When YNiBi (F4̄3m) (on the lattice of YPtBi) is calculated with HSE06 hybrid DFT, the magnetic moment is 0.00 μB/atom. When CrVO2F4 (P31) is calculated with r2SCAN meta-GGA, the magnetic moment is 0.38 μB/atom. We ran PBE+U on Ca₂LaFeO₆ (R3̄) (-2.4% biaxial strain in the (0001) plane) and found that its magnetic moment is 0.30 μB/atom. When AuCu3V4O12 (R-3) is calculated with PBE+U, the magnetic moment is 0.03 μB/atom. We ran RPBE on bcc Fe and found that its magnetic moment is 2.25 μB/atom. Experiment gives it a saturation moment per atom of 2.219 μB (0 K). When Cu₂FeSnS₄ (Fmm2) (+3.38% shear strain between [010] and [100]) is calculated with DFT (PBEsol), the magnetic moment is 0.00 μB/atom. When Hf₂NiGa₈ (P4/mmm) is calculated with DFT (PBE), the magnetic moment is 0.00 μB/atom. We ran DFT (PBEsol) on TbN (Fm-3m) (+1.6% uniaxial strain along [111], other dimensions held) and found that its magnetic moment is 3.03 μB/atom. Measurements on unstrained TbN (Fm-3m) find a saturation moment per atom of 4.25 μB (low-temperature saturation moment). We ran r2SCAN meta-GGA on MoCo₉ (P6̄m2) and found that its magnetic moment is 1.56 μB/atom. When FePd (R-3m) (-1% biaxial strain in the (0001) plane) is calculated with DFT-LDA, the magnetic moment is 1.54 μB/atom. As measured, unstrained FePd (disordered fcc, Fm-3m) has a saturation moment per atom of 1.5 μB (298 K, atomically disordered). We ran PBE+U on CaNi₂Nb₂O₇ (I4/mmm) and found that its magnetic moment is 0.18 μB/atom. We ran DFT (PBEsol) on Cu3Co (P4/mmm) and found that its magnetic moment is 0.34 μB/atom. When TiNbO₄ (I4̄m2) (+4.5% uniaxial strain along [001]) is calculated with DFT (PBEsol), the magnetic moment is 0.11 μB/atom. We ran r2SCAN meta-GGA on VSi3C4 (P3m1) (on the lattice of ZrSi3C4) and found that its magnetic moment is 0.12 μB/atom. We ran r2SCAN meta-GGA on Li₃CaMnN₃ (R3̄) and found that its magnetic moment is 0.00 μB/atom. We ran MS2 on Fe2Co2PdNi3 (Pmm2) (+4.5% shear strain between [100] and [010]) and found that its magnetic moment is 1.44 μB/atom.